compound; symmetry; functional; remark; result; measured
hexagonal Gd3Si5; P-62m, no. 189; GGA-PBE; -; "shear elastic modulus 59 GPa; elastic modulus 137 GPa"; -
rhombohedral Ti7F27; R-3, no. 148; r2SCAN+U; the magnetic order is undecided; "largest site-resolved magnetic moment 0.71 μB; net magnetization 0.03 T"; -
monoclinic AlPO4; P21, no. 4; r2SCAN meta-GGA; -; electronic part of the relative permittivity at the r²SCAN level 2.10; AlPO4 (P3221): electronic permittivity 2.32 (in the basal plane, optical value quoted from Weber's handbook)
tetragonal BaTl4SI4; I4/m, no. 87; HSE06 hybrid DFT; -; calculated minimum direct energy gap 2.80 eV; -
wurtzite AlP; P63mc; r2SCAN, on the structure from r2SCAN, of the electrons alone; -; "r2SCAN refractive index 2.716; r2SCAN birefringence 0.055"; AlP (zincblende, F-43m): refractive index 3 (298 K)
tetragonal MoLi4O5; I4, no. 79; HSE06 hybrid DFT; -; calculated energy gap 4.41 eV; -
tetragonal CaSO4; I-42m, no. 121; r2SCAN meta-GGA; -; "ρ 3.01 g/cc; crystal binding energy relative to isolated atoms 5.10 eV atom⁻¹"; CaSO4 (Cmcm): density 3 g/cm³ (298 K), cohesive energy 2887.8 kJ/mol, or 4.9883 eV per atom (298 K, enthalpy of atomisation at 298.15 K)
monoclinic Rh5K3Te10; C2/m, no. 12; r2SCAN meta-GGA; -; net magnetic moment μ 0.00 μ_B/atom; -
trigonal Mg2BaN2; P-3m1, no. 164; r2SCANh; -; net magnetic moment μ 0.00 μ_B/atom; -
tetragonal SnF4; I4/mmm, no. 139; G₀W₀@r2SCAN; -; "lowest direct QP gap from one-shot GW starting from r2SCAN 7.88 eV; offset of the smallest direct gap above the band gap in G0W0 starting from r2SCAN 0.18 eV"; -
rhombohedral BaPbB2O6; R-3, no. 148; r2SCAN meta-GGA; -; mean atomic volume 13.7 Å^3/atom; -
orthorhombic CoO2; Pnma, no. 62; r2SCAN+rVV10; -; "largest site-resolved magnetic moment 0.60 μB; net magnetization 0.00 T; absolute value of the spin polarization at E_F 0.0 %; energy change from FM to the most stable non-FM ordering -17.1 meV per magnetic atom"; -
orthorhombic TiCs2O3; Cmcm, no. 63; HSE06 hybrid DFT; -; net magnetic moment μ 0.00 μ_B/atom; -
orthorhombic AgYS2; P212121, no. 19; r2SCAN meta-GGA; -; calculated minimum direct energy gap 1.93 eV; -
hexagonal Be2ZnN2; P63mc, no. 186; HSE06 hybrid DFT; -; calculated energy gap 3.66 eV; -
monoclinic WMnO4; P2/c, no. 13; r2SCAN meta-GGA; -; net magnetic moment μ 0.00 μ_B/atom; -
Dion–Jacobson Ta3Ca2RbO10; -; r2SCAN+rVV10; -; bulk modulus B 109 GPa; -
cubic InTlS2; Fd-3m, no. 227; r2SCAN+rVV10; -; mean atomic volume 23.5 Å^3/atom; InTlS2 (P63/mmc): volume 23.43 Å³/atom (diffraction)
orthorhombic MgYbGe; Pnma, no. 62; r2SCAN meta-GGA; -; calculated energy gap 0.00 eV; -
triclinic Zr2Fe2Li4O9; P-1, no. 2; r2SCAN+U; -; net magnetic moment μ 0.00 μ_B/atom; -
trüstedtite (Ni3Se4); -; r2SCAN+rVV10; -; Se p contribution to the DOS at the Fermi level 49 %; -
Rb2GeF6; P63mc; GGA-PBE; -; net magnetic moment μ 0.00 μ_B/atom; -
orthorhombic MnCd3Te4; Pmn21, no. 31; r2SCAN+rVV10; -; mean atomic volume 33.7 Å^3/atom; -
orthorhombic IrOsRe; Pnma, no. 62; r2SCAN meta-GGA; -; "ρ 22.14 g/cc; E_compound − E_competing phases 19 meV per atom; crystal binding energy relative to isolated atoms 7.79 eV atom⁻¹; electronic DOS g(E_F) 0.54 per eV per atom"; -